At the r2SCAN level, Mo6CuAl (Pm-3) (remark: doubtful) shows a DOS near E_F (about ±0.2 eV) of 0.526 states/eV per atom. At the r2SCAN level, cassiterite (stannic oxide) (biaxially strained by +3.6% in the (110) plane) shows a strain perpendicular to the (110) plane of -1.309 %. At the r²SCAN+SOC level, BaMgAl (I4/mmm) (+2% strain applied along the [110] axis) shows a calculated bandgap of 0.00 eV. At the HSEsol level, CaTiF6 (R-3) shows a calculated smallest valence-to-conduction band gap at the same k-point of 7.000 eV. At the HSE06 level, CeAg2Ga (Fm-3m) shows a DOS near E_F (about ±0.2 eV) of 0.287 states/eV per atom, a spin polarization P close to the Fermi level of -5.14 % and a max. atomic spin moment m_s of 0.994 Bohr magnetons. According to AM05, YRh2Sn (I4/mmm) has a DOS near E_F (about ±0.2 eV) of 0.387 states/eV per atom and a mean Fermi velocity ⟨v_F⟩ of 5.509 10⁵ m/s. At the PBEsol level, Cs2VI3F (Immm) (remark: without LO-TO splitting) shows a highest Γ-point phonon frequency of 282 cm⁻¹. According to PBEsol, CsRbK2Au2Sb2 (Pm) (remark: without LO-TO splitting) has a highest Γ-point phonon frequency of 180 cm⁻¹. At the PBEsol on HSE06 bands+SOC level, B3 beryllium selenide (biaxially strained by +0.8% in the (110) plane) shows a directionally averaged electron mobility at 300 K of 442.7 cm²/Vs, a mean mobility of electrons parallel to the strained plane at T = 300 K of 462.4 cm²/Vs, an electron drift mobility at 300 K, perpendicular to the strain plane of 403.3 cm²/Vs, a Tr(μ_h)/3 at T = 300 K of 254.3 cm²/Vs, an average μ_h in the strain plane at 300 K of 181.8 cm²/Vs and a component of the hole mobility tensor normal to the strained plane at 300 K of 399.5 cm²/Vs. According to EV93, Ca2CdO3 (P-3m1) has a calculated smallest valence-to-conduction band gap at the same k-point of 3.067 eV. At the rev-vdW-DF2 level, ZrSc2Pt3Pd3In3 (Imm2) (biaxially strained by +2% in the (100) plane) shows a DOS near E_F (about ±0.4 eV) of 0.539 states/eV per atom. Experiment gives La4Ti3O12 (R-3) a band gap of 3.95 eV (powder, diffuse reflectance onset). According to PBEsol, La4Ti3O12 (R-3) has a calculated bandgap of 2.99 eV. Experiment gives CdSe0.6Te0.4 (hexagonal, P63mc) a band gap of 1.55 eV (film, optical absorption). At the HLE17 level, Cd5Se3Te2 (Imm2) (biaxially strained by +1.6% in the (010) plane) shows a calculated smallest valence-to-conduction band gap at the same k-point of 1.237 eV. At the HSE06 level, Ca2AgGa (Fm-3m) shows a DOS near E_F (about ±0.2 eV) of 0.516 states/eV per atom, a mean Fermi velocity ⟨v_F⟩ of 7.845 10⁵ m/s, a Voigt–Reuss–Hill shear modulus of 21.76 GPa, a Hill Young's modulus E_H of 54.81 GPa, a single-crystal elastic constant C11 of 52.91 GPa and a single-crystal elastic constant C12 of 30.49 GPa. According to DD-r²SCANH, TlGeSbCl6 (P312) (on the lattice of TlGeSbBr6) has a calculated bandgap of 4.51 eV. At the GAM level, GeSi7 (Pmm2) (+3% strain applied along the [001] axis) shows a strain energy per atom of 7.168 meV per atom and a uniaxial stress σ (positive in tension) of 4.081 GPa.